Simulation summary

compound & space group & system & functional & remark & WF [eV] & lab value \\
\hline
VTe5 & No. 63 & isolated sheet, 2 ML & BEEF-vdW & doubtful: the k-mesh, or the interpolation on it, may be too coarse & 4.60 & - \\
NbNiAl2 & P4/mmm & (110) surface, 4.0 Å film & BLYP & - & 3.95 & - \\
In3Se2S2(110) slab & No. 12 & 7.4 Å thick layer & PBEsol+D3(BJ) & - & 5.05 & - \\
CoNi3(100) slab & No. 44 & 6.1 Å thick layer & hybrid DFT (HSE06) & doubtful: the run may have ended in a false, metastable or unconverged electronic or spin state & 4.33 & - \\
MnP-type IrSi & Pnma & (110) surface, 5.6 Å film & r²SCAN+D3(BJ) & - & 4.88 & IrSi (Pnma): work function = 5.08 eV (photoemission in UHV) \\
TiNiSi(10-10) slab & No. 189 & 5.2 Å thick layer & hybrid DFT (HSE06) & - & 3.50 & - \\
NbVSb4(010) slab & No. 8 & 5.4 Å thick layer & vdW-DF2 & - & 4.34 & - \\
Ni4Si(110) slab & No. 87 & 7.7 Å thick layer & DFT (PBEsol) & - & 4.56 & - \\
ordered Zr0.5Ti0.5Ge0.5Si1.5(100) slab & No. 5 & 8.7 Å thick layer & WC & - & 3.89 & - \\
Ba2IrAuGe(110) slab & No. 129 & 4.3 Å thick layer & hybrid DFT (HSE06) & - & 2.90 & - \\
titanium trialuminide (TiAl3) & - & (111)-oriented film, around 11 angstroms thick, outermost aluminum swapped out for cobalt & DFT (PBEsol) & - & 4.19 & - \\
Ta2Se3(010) slab & No. 11 & 8.4 Å thick layer & DFT (r2SCAN) & - & 4.54 & - \\